[SevenNet-0 (machine-learned potential)] Pb2InO3F [P4/nmm] (remark: without LO-TO splitting): highest Γ-point phonon frequency = 589 1/cm
[MACE-MPA-0 (machine-learned potential)] Ga6N2P3As [P3m1], +3% (0001) biaxial strain, out-of-plane dimension fixed (remark: without LO-TO splitting): highest Γ-point phonon frequency = 495 1/cm
[HISS] tungsten arsenide WAs2 [P6422] (remark: without LO-TO splitting): highest Γ-point phonon frequency = 257 1/cm
[PET-OMAD-S+D3(BJ) (machine-learned potential)] Ga5P4As [I-4m2] (remark: without LO-TO splitting): highest Γ-point phonon frequency = 381 1/cm
[PET-OMat-S (machine-learned potential)] Mn2B2Si [Cmmm] (remark: without LO-TO splitting): highest Γ-point phonon frequency = 854 1/cm
[PET-OMAD-S (machine-learned potential)] intermetallic ScWV4 [F-43m] (remark: without LO-TO splitting): highest Γ-point phonon frequency = 363 1/cm
[PBEsol] Ti2Mo2C3 [C2/m], +2.25% biaxial strain in the (001) plane (remark: without LO-TO splitting): highest Γ-point phonon frequency = 725 1/cm
[PET-OMat-S (machine-learned potential)] cesium rubidium sulfide Cs3RbS2 [P-4m2] (remark: without LO-TO splitting): highest Γ-point phonon frequency = 164 1/cm
[r2SCAN] monteponite (CdO), under biaxial strain of -0.8% in the (001) plane (remark: without LO-TO splitting): highest Γ-point phonon frequency = 285 1/cm [experiment: unstrained CdO (rocksalt, Fm-3m): highest zone-centre phonon 262 cm⁻¹ (infrared measurements)]
[Stillinger-Weber (force field)] Zn5S3Te2 [C2], +3% uniaxial strain along [010] (remark: without LO-TO splitting): highest Γ-point phonon frequency = 436 1/cm
[HSE03] W2AuPd3 [Pmm2], +2.4% uniaxial strain along [001] (remark: without LO-TO splitting): highest Γ-point phonon frequency = 212 1/cm
[PET-OMat-S (machine-learned potential)] Be2Si2PSb3 [C2] (remark: without LO-TO splitting): highest Γ-point phonon frequency = 551 1/cm
[SevenNet-l3i5 (machine-learned potential)] YTa2Si2C [P4/mmm] (remark: without LO-TO splitting): highest Γ-point phonon frequency = 470 1/cm
[vdW-DF2] In2Al2NP3 [Amm2] (remark: without LO-TO splitting): highest Γ-point phonon frequency = 537 1/cm
[PBEsol] CaMn2As2 [P21/m] (remark: doubtful; without LO-TO splitting): highest Γ-point phonon frequency = 304 1/cm
[PET-OMAD-S+D3(BJ) (machine-learned potential)] Sr2SCl2 [P-3m1] (remark: without LO-TO splitting): highest Γ-point phonon frequency = 226 1/cm
[PET-OMat-S+D3(BJ) (machine-learned potential)] MoSTe [Cm], uniaxial strain ∥ [010]: +1.5% (remark: without LO-TO splitting): highest Γ-point phonon frequency = 415 1/cm
[HSEsol] PtNiGeSi [Pmm2], pressure: 5 GPa (remark: without LO-TO splitting): highest Γ-point phonon frequency = 427 1/cm
[HSE12] intermetallic PtMn [Pm-3m] (remark: not the ground state; without LO-TO splitting): highest Γ-point phonon frequency = 211 1/cm
[r2SCAN] thallium cadmium rhodium chloride TlCdRhCl6 [P312], under biaxial strain of -1% in the (10-10) plane (remark: without LO-TO splitting): highest Γ-point phonon frequency = 310 1/cm
[PBEsol] beryllium silver lead sulfide BeAg2PbS4 [I-4] (remark: without LO-TO splitting): highest Γ-point phonon frequency = 521 1/cm
[optPBE-vdW] chalcopyrite-type ZnSnSb2 (remark: without LO-TO splitting): highest Γ-point phonon frequency = 185 1/cm
[HSE06] calcium yttrium boride CaYB4 [P6/mmm] (remark: without LO-TO splitting): highest Γ-point phonon frequency = 655 1/cm
[PBEsol] tin carbide Sn7C [Pmm2], uniaxial strain ∥ [001]: +0.75% (remark: without LO-TO splitting): highest Γ-point phonon frequency = 488 1/cm